First-principles data

compound; space group; system; method; remark; calculated energy band gap [eV]; lab value
AlB2N3; P63/mcm; sheet, 5 layers; DFT (LDA); -; 3.1; -
Ti3Cu2In3; P-62m; -; HISS; -; 0.0; -
Cd2Zn3S2Se3; R3m; (11-20) surface, 8.0 Å film; HISS; -; 3.1; -
MoCo3Ni4; I4/mmm; (100)-oriented surface, 6.9 Å thick film; hybrid DFT (HSE06); -; 0.0; -
LiLaRhSi2; F222; -; HSE03; -; 0.0; -
Zr6GeSb2; P-62m; (10-10)-oriented surface, 13.0 Å thick film; DFT (PBEsol); -; 0.0; -
AgTaO3; P4/mbm; (100) surface, 11.0 Å film; hybrid DFT (HSE06); -; 3.9; -
Ag3Cu2; P4mm; (110) surface, 8.1 Å film; hybrid DFT (HSE06); -; 0.0; -
TaRuRhGe; I-4m2; (100)-oriented surface, 8.0 Å thick film; HSE12s+SOC; -; 0.0; -
Mo5Pt4; I4/mmm; (110)-oriented surface, 17.7 Å thick film; HISS; -; 0.0; -
Cs2GeSeTe; P21/m; (010)-oriented surface, 4.4 Å thick film; hybrid DFT (HSE06); -; 1.7; -
HoMn2Si2; I4/mmm; (100) surface, 3.8 Å film; PBEsol+DMFT; 4f levels left out; 0.0; -
CaFeO2Cl; C2/m; (100)-oriented surface, 14.1 Å thick film; HSE03; not the ground state; 1.9; -
Sc4Ru3Rh; Fmmm; -; DFT (r2SCAN); -; 0.0; -
SrAu2Ga2Sn; P-3m1; -; HSE12s; -; 0.0; -
Sc4Ru3Si; P4/mmm; (110) surface, 9.1 Å film; DFT (r2SCAN); -; 0.0; -
TeSeO4; C2221; -; AM05; -; 2.8; -
ZnP2; Pna21; (100) surface, 13.8 Å film; DFT (r2SCAN); -; 1.7; bulk ZnP2 (P41212): band gap 2.18 eV (single crystal, 293 K)
HfAgCuIn; F-43m; (110)-oriented surface, 11.5 Å thick film; optB88-vdW; -; 0.0; -
RhSn4; I41/acd; -; r2SCAN+D3(BJ)-ATM; -; 0.0; -
ordered InTe0.125S0.25Se0.625; Pm; -; HSE06+D3; -; 1.3; -
SrMg5S6; C2/m; -; ωB97X; -; 9.1; -
Co3Pt2Ni4; C2/m; (110)-oriented surface, 9.7 Å thick film; hybrid DFT (HSE06); -; 0.0; -
SrNi2F6; P-31m; (11-20)-oriented surface, 10.4 Å thick film; hybrid DFT (HSE06); -; 5.5; -
Pt8Ag; P-31m; (10-10) surface, 8.3 Å film; hybrid DFT (HSE06); -; 0.0; -
ZrHgS2; R-3m; (11-20)-oriented surface, 7.2 Å thick film; HSE12s; -; 1.1; -
Ta5W4Cu; P4/mmm; (110)-oriented surface, 4.5 Å thick film; SOGGA; -; 0.0; -
KMnF3 (potassium manganese trifluoride); -; (100)-oriented slab, thickness ≈ 9 Å, Br substituted for the outermost F; HSE12; -; 4.7; -
RbKCuAuCl2Br4; I-4m2; -; r2SCANh; -; 0.9; -
TaTe3; P21/m; -; HSE03; -; 0.0; -
LaMnSbO6; P312; (11-20)-oriented surface, 10.2 Å thick film; HISS; -; 4.0; -
ZrB12 (zirconium dodecaboride); Fm-3m; (001)-oriented surface, 7.4 Å thick film; MVS; -; 0.0; bulk ZrB12 (Fm-3m): band gap 0 eV (a metal, no gap)